Simulation summary

- Th3P4 (I-43d), Se substituting for P, 1 in 16: HSE06 calculated largest gap near E<sub>F</sub> 0.635 eV, calculated occupied-unoccupied gap 0.000 eV; vs experimental value: undoped Th3P4 (I-43d): band gap = 0.44 eV (experimental value quoted from Schoenes et al.)
- GaBNP (P3m1): HSE06 cell volume per atom 11.7 Å3/atom
- NbPt<sub>2</sub> (Immm), Sb replacing Nb, substituted fraction x = 1/9: PBEsol substitution energy E<sub>sub</sub> 2.18 eV
- rhombohedral KNbO<sub>3</sub>, Ga replacing Nb, substituted fraction x = 1/9: N12 total spin moment m<sub>s</sub> of the cell 1.998 μ_B, largest atomic spin magnetic moment 0.101 μ_B